{"formula": "B₈ReV₁₁", "sg": "P2/m, No. 10", "xc": "PBE", "lattice parameter a [Å]": 5.746, "length of lattice vector b [Å]": 3.025, "c [Å]": 11.50, "β angle of the conventional unit cell [deg]": 90.00}
{"formula": "MoTe₄Ti", "sg": "P2₁/m, No. 11", "case": "+1.5% (001) biaxial strain", "xc": "PBE+D3(BJ)", "lattice parameter a [Å]": 6.447, "length of lattice vector b [Å]": 3.584, "c [Å]": 13.28, "volumetric mass density [g/cc]": 7.149, "⟨d_NN⟩ [Å]": 2.735, "shortest Te–neighbor distance in the first coordination shell [Å]": 2.688}
{"formula": "AuCl₆K₂Y", "sg": "Fm3̄m, No. 225", "xc": "PBE", "lattice parameter a [Å]": 10.71, "volumetric mass density [g/cc]": 3.119, "⟨d_NN⟩ [Å]": 2.868}
{"formula": "Ru₂TaTi", "sg": "Fm3̄m, No. 225", "xc": "PBEsol", "lattice parameter a [Å]": 6.192, "volumetric mass density [g/cc]": 12.05, "⟨d_NN⟩ [Å]": 2.681}
{"formula": "Ga3AlN4", "sg": "P3m1", "xc": "PBEsol", "lattice parameter a [Å]": 3.165, "c [Å]": 10.28, "volumetric mass density [g/cc]": 5.440, "⟨d_NN⟩ [Å]": 1.925, "shortest Al–neighbor distance in the first coordination shell [Å]": 1.896, "distance from aluminum to the furthest atom in its first coordination sphere [Å]": 1.915}
{"formula": "CaCrNbO₅", "sg": "C2/c, No. 15", "xc": "PBE+U", "lattice parameter a [Å]": 6.737, "length of lattice vector b [Å]": 9.555, "c [Å]": 7.499, "β angle of the conventional unit cell [deg]": 114.1}
{"formula": "O₆SiSnZn₂", "sg": "R3, No. 146", "xc": "PBEsol", "lattice parameter a [Å]": 5.078, "c [Å]": 13.69, "volumetric mass density [g/cc]": 6.090, "⟨d_NN⟩ [Å]": 1.876, "shortest O–neighbor distance in the first coordination shell [Å]": 1.787, "distance from oxygen to the furthest atom in its first coordination sphere [Å]": 2.033}
{"formula": "Hf2ZrNbO8", "sg": "P-4m2", "xc": "PBEsol", "lattice parameter a [Å]": 3.556, "c [Å]": 10.19, "volumetric mass density [g/cc]": 8.621, "⟨d_NN⟩ [Å]": 2.057, "shortest O–neighbor distance in the first coordination shell [Å]": 2.039, "distance from oxygen to the furthest atom in its first coordination sphere [Å]": 2.602}
{"formula": "ordered Hf₀.₅Zr₀.₅Si₂", "sg": "Pmma, No. 51", "case": "+1% (010) biaxial strain", "xc": "PBE", "lattice parameter a [Å]": 3.708, "length of lattice vector b [Å]": 3.667, "c [Å]": 14.84, "volumetric mass density [g/cc]": 6.289, "⟨d_NN⟩ [Å]": 2.586, "shortest Si–neighbor distance in the first coordination shell [Å]": 2.418}
{"formula": "BaIn2", "sg": "P4/nmm", "case": "-4.5% uniaxial strain along [110]", "xc": "PBEsol", "lattice parameter a [Å]": 4.825, "c [Å]": 8.331, "volumetric mass density [g/cc]": 6.289, "⟨d_NN⟩ [Å]": 3.176, "shortest In–neighbor distance in the first coordination shell [Å]": 3.041, "distance from indium to the furthest atom in its first coordination sphere [Å]": 3.041}
{"formula": "CN₂Nb₃Ta₃", "sg": "P3m1, No. 156", "case": "-0.75% (0001) biaxial strain", "xc": "PBEsol", "lattice parameter a [Å]": 3.079, "c [Å]": 14.61, "volumetric mass density [g/cc]": 11.93, "⟨d_NN⟩ [Å]": 2.157, "shortest Ta–neighbor distance in the first coordination shell [Å]": 2.145, "distance from tantalum to the furthest atom in its first coordination sphere [Å]": 2.166}
{"formula": "NbO₄Y", "sg": "P4̄m2, No. 115", "case": "at 3 GPa", "xc": "PBEsol", "lattice parameter a [Å]": 3.542, "c [Å]": 5.306, "volumetric mass density [g/cc]": 6.134, "⟨d_NN⟩ [Å]": 2.086, "shortest O–neighbor distance in the first coordination shell [Å]": 2.013, "distance from oxygen to the furthest atom in its first coordination sphere [Å]": 2.546, "experiment": "NbO4Y (C2/c) at ambient pressure: density = 5.52 g/cm³"}
{"formula": "Bi₂FeO₆Ru", "sg": "R3, No. 146", "case": "under uniaxial strain of -3% in the [0001] direction", "xc": "PBE", "lattice parameter a [Å]": 5.702, "c [Å]": 13.42, "volumetric mass density [g/cc]": 8.844, "⟨d_NN⟩ [Å]": 2.091, "shortest Fe–neighbor distance in the first coordination shell [Å]": 1.989, "distance from iron to the furthest atom in its first coordination sphere [Å]": 2.147}
{"formula": "BiLiO₃", "sg": "R3̄c, No. 167", "case": "at 2 GPa", "xc": "PBEsol", "lattice parameter a [Å]": 5.368, "c [Å]": 14.12, "volumetric mass density [g/cc]": 7.459, "⟨d_NN⟩ [Å]": 1.933, "shortest Bi–neighbor distance in the first coordination shell [Å]": 2.102, "distance from bismuth to the furthest atom in its first coordination sphere [Å]": 2.102}
{"formula": "S₃Se₃Sn₂Ti", "sg": "P3m1, No. 156", "case": "+0.8% (0001) biaxial strain", "xc": "PBE+D3(BJ)", "lattice parameter a [Å]": 3.686, "c [Å]": 17.42, "volumetric mass density [g/cc]": 5.008, "⟨d_NN⟩ [Å]": 2.584, "shortest S–neighbor distance in the first coordination shell [Å]": 2.452, "distance from sulfur to the furthest atom in its first coordination sphere [Å]": 2.593}
{"formula": "Na2MgGeO4", "sg": "C2/m", "xc": "PBEsol", "lattice parameter a [Å]": 10.81, "length of lattice vector b [Å]": 2.989, "c [Å]": 5.177, "volumetric mass density [g/cc]": 4.172, "⟨d_NN⟩ [Å]": 2.044, "β angle of the conventional unit cell [deg]": 100.1}
{"formula": "Ga₆In₂S₃Se₅", "sg": "P3m1, No. 156", "case": "at 1.5 GPa", "xc": "PBE+D3(BJ)", "lattice parameter a [Å]": 3.740, "c [Å]": 31.11, "volumetric mass density [g/cc]": 5.019, "⟨d_NN⟩ [Å]": 2.461, "shortest In–neighbor distance in the first coordination shell [Å]": 2.496, "distance from indium to the furthest atom in its first coordination sphere [Å]": 2.597}
{"formula": "C₃Nb₄Ta₂", "sg": "P3̄m1, No. 164", "case": "under uniaxial strain of -1.5% in the [11̄00] direction", "xc": "PBE", "lattice parameter a [Å]": 3.101, "c [Å]": 14.98, "volumetric mass density [g/cc]": 10.14, "⟨d_NN⟩ [Å]": 2.179, "shortest Ta–neighbor distance in the first coordination shell [Å]": 2.178, "distance from tantalum to the furthest atom in its first coordination sphere [Å]": 2.196}
{"formula": "Hg₆O₇Si₂", "sg": "C2/m, No. 12", "case": "under uniaxial strain of -0.5% in the [010] direction", "xc": "PBEsol", "lattice parameter a [Å]": 11.79, "length of lattice vector b [Å]": 7.580, "c [Å]": 6.064, "volumetric mass density [g/cc]": 9.021, "⟨d_NN⟩ [Å]": 1.838, "shortest Si–neighbor distance in the first coordination shell [Å]": 1.624, "experiment": "Hg6O7Si2 (C2/m): a = 11.755, b = 7.678, c = 5.991 Å (single crystal, single-crystal X-ray diffraction, on the paper's own axes); unstrained Hg6O7Si2 (edgarbaileyite, C2/m): density = 9.4 g/cm³ (directly measured)"}
{"formula": "O₆SnSr₂Ti", "sg": "P4/mmm, No. 123", "case": "at 4 GPa", "xc": "PBEsol", "lattice parameter a [Å]": 5.581, "c [Å]": 3.963, "volumetric mass density [g/cc]": 5.889, "⟨d_NN⟩ [Å]": 2.114, "average of the 12 shortest interatomic distances from the Sr site [Å]": 2.795}
{"formula": "CoGeNi₂Si₂", "sg": "Pm, No. 6", "case": "+1.5% (001) biaxial strain", "xc": "PBEsol", "lattice parameter a [Å]": 4.799, "length of lattice vector b [Å]": 3.251, "c [Å]": 9.055, "volumetric mass density [g/cc]": 7.174, "⟨d_NN⟩ [Å]": 2.344, "shortest Ge–neighbor distance in the first coordination shell [Å]": 2.372}
{"formula": "ordered ZnS₀.₆Se₀.₄", "sg": "R3m, No. 160", "xc": "LDA", "lattice parameter a [Å]": 3.825, "c [Å]": 47.01, "volumetric mass density [g/cc]": 4.860, "⟨d_NN⟩ [Å]": 2.327, "shortest Se–neighbor distance in the first coordination shell [Å]": 2.378, "distance from selenium to the furthest atom in its first coordination sphere [Å]": 2.415}
{"formula": "HT-clinoenstatite MgO₃Si", "xc": "r²SCAN", "lattice parameter a [Å]": 10.06, "length of lattice vector b [Å]": 8.700, "c [Å]": 5.304, "volumetric mass density [g/cc]": 3.110, "⟨d_NN⟩ [Å]": 1.695, "β angle of the conventional unit cell [deg]": 112.5, "experiment": "MgO3Si (pyroxene): density = 3.21 g/cm³ (298 K, magnesium end-member)"}
{"formula": "Co₉NbTaTi", "sg": "P4mm, No. 99", "xc": "PBEsol", "lattice parameter a [Å]": 3.568, "c [Å]": 10.68, "volumetric mass density [g/cc]": 10.41, "⟨d_NN⟩ [Å]": 2.507, "shortest Nb–neighbor distance in the first coordination shell [Å]": 2.523, "distance from niobium to the furthest atom in its first coordination sphere [Å]": 2.541}